Calculated properties

WAl2 in Fm-3m, on the lattice of TaAl2 / PBEsol / D(E) averaged from about 0.2 eV below to about 0.2 eV above E_F: 1.208 states/eV per atom / average Fermi velocity: 3.436 10⁵ m/s
La2Sc2SnSi in I4mm, No. 107 / PET-OMAD-S (machine-learned potential) / lowest ω_opt(Γ) (< 0 if imaginary): 69.91 1/cm
Nb2S3Se in P-3m1, P-3m1 order with 5% unlike pairs / GFN1-xTB (tight binding) / calculated band gap: 0.00 eV
Bi2FeAlO6 in P4/mmm, at 3 GPa / PBEsol / ΔV/V: -1.477 %
Ba3ZrHf2O9 in P4/mmm, No. 123 / LDA / calculated smallest valence-to-conduction band gap at the same k-point: 3.451 eV
Ga4TeSe2S, sheet / r²SCAN (remark: doubtful) / electron affinity: 3.73 eV
ordered In0.5Ga0.5S in P-6m2, No. 187, biaxially strained by +1% in the (0001) plane / PBE+rVV10L / effective mass of electrons: 0.15 m_0
B6As in R-3m / PBEsol / static dielectric constant κ: 8.2
CuNiO4, sheet, +2% biaxial strain in its plane / r²SCAN / magnetic moment: 0.17 μ_B/atom
SrPbSn2O6 in Pmm2, No. 25 / B3LYP / calculated smallest valence-to-conduction band gap at the same k-point: 3.678 eV
Fe2Co3Pd3 in P-4m2, No. 115 / PBEsol / D(E) averaged from about 0.2 eV below to about 0.2 eV above E_F: 0.734 states/eV per atom / spin polarisation near the Fermi level: -61.80 % / highest spin magnetic moment among all atomic sites: 2.969 μ_B
Ni9Pt2Pd in P4/mmm / PBE / formation energy from the elements: -0.04 eV atom⁻¹
KLaSn2O6 in P4/mmm, No. 123, uniaxial ε_[001] = +2%, ε_⊥ = 0 / PBE+D3 / effective mass of electrons: 0.18 m_0
wurtzite GaN, 10 GPa / SevenNet-0 (machine-learned potential) / V/N: 11.2 Å³ per atom; vs lab value: GaN (P63mc) at ambient pressure: volume = 11.52 Å³/atom (diffraction)
NiAuSn2 in P-3m1, No. 164 / PW91 / D(E) averaged from about 0.2 eV below to about 0.2 eV above E_F: 0.474 states/eV per atom / average Fermi velocity: 7.121 10⁵ m/s
TiNbCN in P4/mmm, No. 123 / PBE+rVV10L / D(E) averaged from about 0.2 eV below to about 0.2 eV above E_F: 0.395 states/eV per atom / average Fermi velocity: 6.982 10⁵ m/s
Sn2CdSeTe2 in P3m1, No. 156, same cell size and shape as Sn2GeSeTe2 / PBE (remark: doubtful) / D(E) averaged from about 0.2 eV below to about 0.2 eV above E_F: 0.077 states/eV per atom
ordered Si0.5Ge0.25Sn0.25 in P3m1, No. 156, biaxially strained by +2.4% in the (11-20) plane / PBE+rVV10L / D(E) averaged from about 0.2 eV below to about 0.2 eV above E_F: 0.211 states/eV per atom
La3Ag3Si2Ge in P-6, No. 174, biaxially strained by -1% in the (0001) plane / r²SCAN / length of lattice vector a: 7.312 Å / unit-cell parameter c: 4.431 Å / calculated density: 7.035 g/cm3 / average nearest-neighbour interatomic distance: 2.889 Å / minimum distance from Si to its nearest neighbors: 2.795 Å / longest center-to-vertex distance in the Si coordination polyhedron: 3.120 Å
InGaSeTe in Amm2 / PBE / D(E) averaged from about 0.4 eV below to about 0.4 eV above E_F: 0.072 states/eV per atom / ΔE vs. Fmmm order: -1.939 meV/atom
GaI3O9 in P6_3, No. 173, biaxially strained by +3.6% in the (0001) plane / PBE / E(ε) − E(0): 6.764 meV/atom / mean in-plane stress (negative in compression): 2.110 GPa
CaGa2S4 in Cccm, No. 66 / PBEsol / V/N: 21.3 Å³ per atom; vs lab value: CaGa2S4 (P21/c): volume = 22.55 Å³/atom (270 K, diffraction)
Zn2SnGeO6 in R3, No. 146, biaxially strained by +1.6% in the (0001) plane / rigid-ion Morse (force field) / E(ε) − E(0): 6.236 meV/atom / mean in-plane stress (negative in compression): 6.002 GPa
Rb4Cd2CS2 in P4/mmm, No. 123 / PET-MAD-S 1.6 (machine-learned potential) (remark: without LO-TO splitting) / top zone-centre optical mode: 239 1/cm